Simulation summary

Within HSEsol, orthoferrite SmFeO$_3$ (remark: 4f levels left out) is found to have a theoretical least direct gap of 3.51 eV. Experiment gives SmFeO3 (Pnma) an optical gap of 2.06 eV. Within r2SCANh, YNiGe$_3$ (Cmmm) is found to have a volume of 17.7 Å³/atom. Within MS2, 1T-TiS$_2$ is found to have a formation energy of -1.43 eV/atom. Measurements on it find a formation enthalpy of -1.475 eV/atom (powder, combustion calorimetry). o-SiP (on the r2SCAN+rVV10 structure) was studied in HLE17, where its theoretical band gap equals 2.04 eV. Experimentally, SiP (Cmc21) has a band gap of 1.71 eV. α-Gd was studied in PBE, where its bulk modulus equals 34 GPa. Experiment gives it a bulk modulus of 38.3 GPa (298 K, isothermal). δ-CsPbI$_3$ (on the r2SCAN+rVV10 structure) was studied in PBE0, where its theoretical band gap equals 3.85 eV. B2 RhGa (Pm-3m) was studied in B3LYP, where its volume equals 14.2 Å³/atom. Experimentally, it has a volume of 13.55 Å³/atom (diffraction). Within r2SCAN, 1T-CrTe2 (P-3m1) is found to have a spin moment of Cr of 2.99 μB. CsCl-type TmAu (Pm-3m) was studied in r2SCAN0, where its volume equals 21.8 Å³/atom. In experiments on it, the volume is 21.73 Å³/atom (diffraction). B20 PdGa was studied in PET-MAD (a learned potential that was trained on r2SCAN), at its own relaxed structure and not DFT's, where its volume equals 14.7 Å³/atom. Experimentally, it has a volume of 14.68 Å³/atom (295 K, diffraction). hexagonal TaSi$_2$ was studied in SCAN, where its volume equals 14.3 Å³/atom. In experiments on it, the volume is 14.47 Å³/atom (diffraction). alpha-KHF$_2$ (I4/mcm) was studied in PET-OMat, harmonic, on a structure that the potential relaxed and DFT didn't (remark: without LO-TO splitting), where its highest zone-center phonon frequency equals 1505 cm-1. In experiments on KHF2 (I4/mcm), the highest zone-centre phonon is 1450 cm⁻¹ (infrared absorption between 90 and 293 K). orthorhombic Ag$_8$SiS$_6$ was studied in vdW-DF2 (remark: it relaxed far from the starting structure), where its lattice constant a equals 15.795 Å, its lattice constant b equals 7.885 Å and its lattice constant c equals 11.102 Å. As measured, Ag8SiS6 (Pna21) has a = 15.058, b = 7.436, c = 10.541 Å (298 K, powder XRD, on the paper's own axes). Tb$_4$GaSbS$_9$ (Aea2) was studied in revPBE, where its lattice constant a equals 13.681 Å, its lattice constant b equals 14.072 Å and its lattice constant c equals 14.415 Å. Measurements on Tb4GaSbS9 (Aea2) find a = 13.53, b = 13.85, c = 14.05 Å (293 K, diffraction, on the paper's own axes). Within AM05, defect chalcopyrite HgIn$_2$Se$_4$ is found to have a formation energy of -0.46 eV/atom. FeGe(OH)$_6$ (P1) was studied in revPBE (remark: in the model cell's axes, which needn't be the real crystal's), where its elastic constant C11 equals 120 GPa, its elastic constant C12 equals 28.5 GPa, its elastic constant C13 equals 31.0 GPa, its elastic constant C33 equals 125 GPa, its elastic constant C44 equals 34.2 GPa and its elastic constant C66 equals 35.0 GPa.